DFT results

At the DFT (r2SCAN) level, Mn2Ga3 (I4/mmm) shows a volume of 14.5 Å³/atom.

According to hybrid DFT (HSE06), CaV<sub>3</sub>O<sub>5</sub> (Cmcm) has an E<sub>f</sub> of -2.77 eV/atom.

According to DFT (r2SCAN), V<sub>2</sub>RuB<sub>2</sub> (P4/mbm) has a volume of 10.0 Å³/atom.

According to DFT (r2SCAN), Mn<sub>2</sub>Fe<sub>3</sub>Ga<sub>3</sub> (Cm) has a volume of 13.1 Å³/atom.

At the DFT (r2SCAN) level, Au<sub>2</sub>ZrAl(021) surface (Pmmn) shows an E<sub>surf</sub> of 1.26 J m-2.

According to r2SCAN, harmonic, MgMoO4 (P-1) has a lowest Γ-point optical phonon frequency (r2SCAN, negative if imaginary) of 119 1/cm, a max. phonon frequency at q = 0 (r2SCAN, without NAC) of 905 1/cm, a lowest r2SCAN vibrational frequency among modes that double the unit cell (negative for an imaginary mode) of 35 1/cm, a largest-magnitude imaginary frequency in the r2SCAN phonon spectrum (shown as negative, 0 if none) of 0 1/cm, a max. phonon freq. (r2SCAN) of 928 1/cm and a r²SCAN mean phonon frequency of 408 1/cm.

According to DFT (r2SCAN), Sc<sub>3</sub>Mn<sub>4</sub>Ge<sub>4</sub>(121) surface (Immm) has an E<sub>surf</sub> of 1.22 J m-2.

At the r2SCAN+rVV10 level, RbGaSn (P6<sub>3</sub>/mmc) shows a net magnetization of 0.00 μB/atom.

At the DFT (r2SCAN) level, Ba(SCN)<sub>2</sub>(11-1) surface (C2/c) shows an E<sub>surf</sub> of 0.19 J m-2.

At the DFT (r2SCAN) level, In<sub>2</sub>Nb<sub>3</sub>S<sub>6</sub> (P-62m) (remark: the magnetic order is undecided) shows a net magnetization of 0.05 μB/atom.

At the r2SCAN+rVV10 level, BaICl (Pnma) shows a density of 4.18 g/cm³, an energy relative to competing phases of 121 meV per atom and a cohesive energy of the solid of 4.16 eV/atom. As measured, BaICl (Pnma) has a density of 4.6 g/cm³ (Eu-doped).

At the DFT (r2SCAN) level, the orthorhombic Sr2AuN (150) surface (Cmcm) shows an E<sub>surf</sub> of 0.56 J m-2.

According to DFT (r2SCAN), PdCu3Au4 (P4/mmm) has a net magnetization of 0.00 μB/atom.

At the DFT (r2SCAN) level, β′-AgZn (Pm-3m) shows an E<sub>f</sub> of -0.03 eV/atom. Experiment gives it a formation enthalpy of -13 kJ/mol.

According to r2SCAN+rVV10, hexagonal Sr3TlN (P63/mmc) has a density of 5.24 g/cm³, an energy relative to competing phases of 18 meV per atom, a cohesive energy of the solid of 3.24 eV/atom and a DOS(E<sub>F</sub>) of 0.17 per eV per atom.

At the r2SCAN+rVV10 level, SnP<sub>2</sub>S<sub>6</sub> (R3) shows a shear modulus of 17 GPa and a Young's modulus (Y) of 42 GPa.

At the hybrid DFT (HSE06) level, Ag<sub>2</sub>CdGeSe<sub>4</sub> (Pc) shows a calculated min. direct gap of 1.27 eV, a density of 5.56 g/cm³ and an energy relative to competing phases of -17 meV per atom.

At the the RPA on a reaction (on r2SCAN's orbitals) level, AgInI4 (P2/c) (reaction: release_I) shows a ΔE (RPA) for loss of iodine as the elemental solid of 0.29 eV per I atom.

At the DFT (r2SCAN) level, RbLiMoO<sub>4</sub>(0001) surface (P6<sub>3</sub>) (remark: may be polar) shows an E<sub>surf</sub> of 0.49 J m-2.

According to DFT (r2SCAN), the (131) surface of La2MgO4 (Cmce) has an E<sub>surf</sub> of 1.14 J m-2.

According to DFT (r2SCAN), ordered Al<sub>2</sub>CSe<sub>0.5</sub>S<sub>0.5</sub> (R3m) has a volume of 16.5 Å³/atom.

At the r2SCAN+rVV10 level, TmCoI (P-3m1) (remark: 4f moments left out; the magnetic order is undecided) shows a net magnetization of 0.37 μB/atom.

According to derived from r2SCAN and from the RPA on formation and cohesion (on r2SCAN's orbitals), WAlB MAB phase has a RPA–DFT formation energy discrepancy of 0.02 eV/atom.

At the r2SCAN+rVV10 level, Th4AlAs3 (P2/c) shows a density of 8.84 g/cm³, a cohesive energy of the solid of 5.95 eV/atom and a DOS(E<sub>F</sub>) of 0.47 per eV per atom.

According to DFT (r2SCAN), beta-GaO(OH) has a density of 5.39 g/cm³, an energy relative to competing phases of 14 meV per atom and a cohesive energy of the solid of 4.39 eV/atom. When GaO(OH) (phase not stated) is measured, the density is 5.23 g/cm³ (orthorhombic).

According to DFT (PBEsol), Fe<sub>7</sub>Al<sub>12</sub>(101) surface (P-1) has a work function of 4.21 eV.

According to derived from r2SCAN and from the RPA on the volume (on r2SCAN's orbitals), Mg<sub>2</sub>InSbN<sub>4</sub> (Pmn2<sub>1</sub>) has a decrease in size with the random phase approximation of 0.3 %.

According to diffusion Monte Carlo on cohesion (with LDA's fixed nodes), rock-salt CaO (Fm-3m) has a DMC atomization energy per atom of 5.53 eV/atom. Measurements on it find a cohesive energy of 5.55 eV per atom.

According to DFT (r2SCAN), Zr2NiP2 (P63/mmc) has an E<sub>f</sub> of -1.42 eV/atom.

At the DFT (r2SCAN) level, Mg<sub>4</sub>NiPd<sub>3</sub> (R-3m) (NSP calculation) shows a calculated VBM–CBM gap of 0.00 eV.

According to DFT (r2SCAN), Mn<sub>2</sub>RuAl<sub>3</sub> (Pmma) has a volume of 13.5 Å³/atom.

According to r2SCAN+rVV10, Zr<sub>5</sub>Sn<sub>3</sub>B (P6<sub>3</sub>/mcm) has a shear modulus of 84.9 GPa and a Young's modulus (Y) of 206 GPa.